Task: estimate the HSE06 result for ZrNbCN [Pmm2].
Answer: density of states within about 0.2 eV of the Fermi level 0.163 states/eV per atom

Task: estimate the WC result for silicon carbide [Imm2] (at 4 GPa).
Answer: volume 11.2 Å³/atom
In experiments on SiC (R3m) at ambient pressure, the volume is 10.33 Å³/atom (diffraction).

Task: estimate the PBEsol result for ordered NaCl0.5I0.5 [I-42d] (remark: doubtful).
Answer: hole mass (harmonic mean over directions) 6.352 m_e

Task: estimate the PBEsol result for Pb3BeS4 [C2/m].
Answer: mean electron effective mass 0.23 m_e

Task: estimate the HSE06 result for V10InGa [C2/m].
Answer: computed band gap 0.00 eV

Q: What does r2SCAN give for Pb2AlNaO6 [R3] (on the lattice of NaFePb2O6)?
A: The lowest optical phonon at the zone centre (negative if imaginary) is 117.1 cm⁻¹.

Task: estimate the r2SCAN result for NiTa [P4/nmm] (remark: without LO-TO splitting).
Answer: highest zone-center phonon frequency 226 cm-1

Task: estimate the vdW-DF-cx result for silicon diselenide [P-3m1] (remark: without LO-TO splitting).
Answer: highest zone-center phonon frequency 461 cm-1
In the lab, SiSe2 (bulk chain structure of edge-sharing tetrahedra, Ibam) shows a highest zone-centre phonon of 515 cm⁻¹ (Raman).

Task: estimate the PBEsol result for PdTiZr [Cmcm].
Answer: volume 17.6 Å³/atom

Q: What does PBEsol give for Al3Ga3InAs7 [R3m]?
A: The computed band gap is 0.22 eV.

Q: What does PBEsol give for Zr2CuN [R-3m]?
A: The elastic constant C13 is 107.2 GPa, the elastic constant C33 is 202.3 GPa, the elastic constant C44 is 93.23 GPa, the Drude plasma energy (mean over directions) is 3.472 eV, the Drude plasma energy (in the basal plane) is 3.569 eV and the Drude plasma energy (along c) is 3.269 eV.

Q: What does PBEsol give for AlIr2YCa [C2]?
A: The volume is 19.8 Å³/atom.

Task: estimate the HSE06 result for ScAgCuAl [F-43m].
Answer: formation energy -0.37 eV/atom

Q: What does WC give for InTlRb2O4 [P2/m]?
A: The computed band gap is 1.18 eV.

Task: estimate the r2SCAN result for PbTe3 [P4/mmm].
Answer: volume 33.7 Å³/atom

Task: estimate the PBEsol result for ZnMo4GeC2 [P-6m2].
Answer: elastic constant C33 310.5 GPa, elastic constant C44 133.1 GPa, Poisson's ratio (Hill average) 0.281, longitudinal speed of sound in a polycrystal 6.410 km/s, transverse speed of sound in a polycrystal 3.539 km/s and elastic Debye temperature 499.5 K

Q: What does SOGGA11 give for Al2BP3 [Imm2] (+2.25% biaxial strain in the (001) plane, other dimensions held)?
A: The energy relative to the unstrained cell is 11.95 meV/atom and the mean in-plane stress, positive in tension is 4.836 GPa.

Task: estimate the PBEsol result for BaScLiSSe2 [Cmcm].
Answer: static dielectric constant 17.9

Task: estimate the r2SCAN result for BeMg4SSe4 [R3m].
Answer: formation energy -1.34 eV/atom

Q: What does r2SCAN give for ordered Al0.5Ga0.5As0.5Sb0.5 [Cc]?
A: The lattice constant a is 8.369 Å, the lattice constant b is 8.369 Å, the lattice constant c is 7.229 Å, the density is 4.717 g/cm³, the mean distance to the nearest neighbour is 2.516 Å and the β of the conventional cell is 125.3 °.

Task: estimate the r2SCAN result for IrRh2V [P4/mmm].
Answer: phonon-limited resistivity at 300 K 10.2 μΩ cm

Task: estimate the HSE06 result for RuPdF6 [R-3] (-1% biaxial strain in the (0001) plane).
Answer: largest spin moment on one atom 1.719 μB

Q: What does r2SCAN give for cubic Laves phase Co2Nb (+1% biaxial strain in the (001) plane)?
A: The volume is 12.5 Å³/atom.
When unstrained Co2Nb (Fd-3m) is measured, the volume is 12.95 Å³/atom (diffraction).

Task: estimate the PBEsol result for LiAsN2 [I-42d].
Answer: lowest optical phonon at the zone centre (negative if imaginary) 283.2 cm⁻¹, mean electronic relative permittivity 5.048, long-wavelength refractive index (mean over directions) 2.247 and birefringence (extraordinary less ordinary index) 0.104